DFT results

Q: What does PBE give for CsLiCoF4 (space group P4/mmm) (remark: not the ground state)?
A: The electronic DOS in a window of about ±0.2 eV centered on the Fermi energy is 0.679 states/eV per atom, the DOS spin polarization near E_F is -100 % and the max. atomic spin moment m_s is 2.533 Bohr magnetons.

Q: What does GLLB-SC give for ilmenite TiMgO3 (remark: doubtful)?
A: The electron effective mass m* is 4.17 m_0.

Q: What does r2SCAN give for vanadium molybdenum selenide (V2MoSe6) (space group P4_2/mnm)?
A: The electronic DOS in a window of about ±0.4 eV centered on the Fermi energy is 0.567 states/eV per atom, the DOS spin polarization near E_F is 29.50 % and the max. atomic spin moment m_s is 1.229 Bohr magnetons.

Task: estimate the PBEsol result for ilmenite CdSnO3 (space group R-3) (+2% biaxial strain in the (10-10) plane).
Answer: elastic strain energy 6.008 meV per atom and average in-plane normal stress (+ tensile, − compressive) 3.831 GPa

Q: What does rVV10 give for Pb2Sb2O5 (space group P-3m1) (remark: doubtful: the gap is so narrow that the bands may be crossed or inverted)?
A: The theoretical energy gap is 0.07 eV.

Q: What does PBEsol give for titanium platinum nickel silicide (Ti2PtNiSi2) (space group P2_1/m)?
A: The formation energy from the elements is -0.99 eV/atom.

Task: estimate the PBE result for MgMn2Se3 (space group Cmcm) (+3% biaxial strain in the (001) plane, other dimensions held).
Answer: magnetic moment 0.00 μ_B/atom

Q: What does r2SCAN+rVV10 give for bcc Co?
A: The electronic DOS in a window of about ±0.2 eV centered on the Fermi energy is 0.933 states/eV per atom, the ⟨v_F⟩ is 5.032 10⁵ m/s, the DOS spin polarization near E_F is -71.36 % and the max. atomic spin moment m_s is 2.027 Bohr magnetons.
Experiment gives Co (Im-3m) an ordered moment of 1.7 μB (film, for Co).

Task: estimate the PBE result for Na3BrI2 (space group P-3m1) (+1% biaxial strain in the (0001) plane).
Answer: strain along the (0001) plane normal -0.865 %

Q: What does PET-OMAD-S (machine-learned potential) give for Cr3Si-type V3Ge ((001)-plane biaxial strain: -4.5%)?
A: The atomic volume is 12.4 A^3/atom.
Experiment gives unstrained V3Ge (Pm-3n) a volume of 13.61 Å³/atom (diffraction).

Q: What does WC give for intermetallic LuVMo2 (space group P2/m) (lattice parameters set to ScVMo2 values)?
A: The theoretical energy gap is 0.00 eV.

Task: estimate the PBEsol result for HfSiC2 (space group P3m1) (P3m1 order with 12% unlike pairs).
Answer: atomic volume 12.9 A^3/atom

Task: estimate the PBEsol result for LiInO2 (space group I41/amd) (-3% biaxial strain in the (001) plane).
Answer: theoretical energy gap 1.77 eV
When LiInO2 (I41/amd) is measured, the optical gap is 4.0 eV (from a Tauc plot, at an unstated temperature, by diffuse reflectance, on a powder).

Q: What does r2SCAN give for PbGe2SiO8 (space group Cmmm)?
A: The theoretical energy gap is 1.22 eV.

Task: estimate the MEAM (force field) result for intermetallic MnFe4Ni11 (space group Cm) (remark: without LO-TO splitting).
Answer: top zone-centre optical mode 297 cm-1

Task: estimate the PBEsol result for ordered Sn0.5Ge0.5O2 (space group Cmmm) (shear strain of +1.5% between the [100] and [001] directions).
Answer: minimum optical phonon frequency ω_min at the Γ point (imaginary modes negative) 114.2 cm-1

Q: What does PBE give for an atomically thin sheet of chromium bromide (CrBr3) (+0.5% equibiaxial in-plane strain)?
A: The mean NN distance is 2.524 Å, the geometric thickness (center to center of the outermost atoms) is 2.872 Å, the minimum first-shell distance around Cr is 2.524 Å and the longest Cr–X distance (X = first-shell neighbor) is 2.524 Å.

Task: estimate the RPBE result for ordered Mg0.5Zn0.5O (space group P3m1) ((0001)-plane biaxial strain: +1.6%) (remark: without LO-TO splitting).
Answer: top zone-centre optical mode 500 cm-1

Q: What does r2SCAN+D3(BJ) give for AlBN2 (space group Pmm2) (pressure: 2 GPa) (remark: doubtful)?
A: The reciprocal of the direction-averaged inverse hole effective mass is 1.094 m_0.

Task: estimate the PBE+U result for Rb3FeCo2F9 (space group P63/mmc).
Answer: theoretical lowest unoccupied minus highest occupied band energy on the Brillouin-zone sampling grid (can exceed the band gap, 0 if smaller than 0.1 eV) 2.64 eV

Task: estimate the PBEsol result for yttrium scandium indium nitride (Y2ScInN4) (space group P4mm).
Answer: electron effective mass m* 0.21 m_0

Q: What does MACE-MPA-0 (machine-learned potential) give for Ni2SiAl (space group P4/mmm)?
A: The B_0 is 181 GPa.

Q: What does MACE-MPA-0 (machine-learned potential) give for B2 PtHf (space group Pm-3m) (remark: without LO-TO splitting)?
A: The top zone-centre optical mode is 64 cm-1.

Task: estimate the PBEsol result for potassium lanthanum telluride (KLaTe2) (space group R-3m) (uniaxial [1-100] strain of -3%) (remark: without LO-TO splitting).
Answer: top zone-centre optical mode 151 cm-1

Task: estimate the CHGNet 0.3.0 (machine-learned potential) result for face-centered cubic Zr.
Answer: polycrystalline shear modulus in the Voigt-Reuss-Hill approximation 8.43 GPa, VRH-averaged elastic modulus E 24.58 GPa, relative energy vs. the P6/mmm polymorph -26.05 meV per atom, Poisson's ratio from the Hill-averaged bulk and shear moduli 0.457, longitudinal wave speed c_L in a polycrystal 4.067 km s⁻¹ and speed of sound (shear waves, polycrystal) 1.142 km s⁻¹
Experimentally, Zr (P63/mmc) has a Young's modulus of 95 GPa (298 K, commercial purity, typical value) and a transverse speed of sound of 2.3 km/s. Experimentally, Zr (alpha, hcp, P63/mmc) has a Poisson's ratio of 0.34. Experimentally, Zr (hexagonal, P63/mmc) has a longitudinal speed of sound of 4650 m/s (298 K). Experimentally, Zr (α, hcp, P63/mmc) has a shear modulus of 36.4 GPa.

Q: What does EAM (force field) give for intermetallic Fe2Co2PtNi3 (space group P4mm)?
A: The polycrystalline shear modulus in the Voigt-Reuss-Hill approximation is 57.51 GPa, the VRH-averaged elastic modulus E is 155.2 GPa, the c11 is 208.9 GPa, the c12 is 155.7 GPa, the c13 is 154.6 GPa and the c33 is 195.6 GPa.

Q: What does PBE give for gallium aluminum oxide (GaAlO3) (space group R3m) (+1.6% biaxial strain parallel to (11-20), zero out-of-plane strain)?
A: The theoretical energy gap is 2.54 eV.
When GaAlO3 (alloy, R-3c) is measured, the band gap is 6.45 eV (film, XPS energy-loss onset).

Task: estimate the PBE result for Zn3Mg3SSe5 (space group Cm).
Answer: reciprocal of the direction-averaged inverse hole effective mass 0.363 m_0

Task: estimate the PBEsol result for zirconium platinum selenide (ZrPt2Se6) (space group P-3m1).
Answer: theoretical energy gap 0.00 eV

Q: What does PBE give for an atomically thin sheet of ordered HfS0.5Se1.5?
A: The electron affinity χ is 4.96 eV.

Task: estimate the HSE06@PBE result for Na2H2SbCl (space group Pm) (pressure: 1 GPa).
Answer: theoretical energy gap 1.05 eV

Q: What does MS2 give for Mo6CaS8 (space group R-3) (remark: doubtful: it includes the strain energy of another functional's geometry)?
A: The formation energy from the elements is -0.90 eV/atom.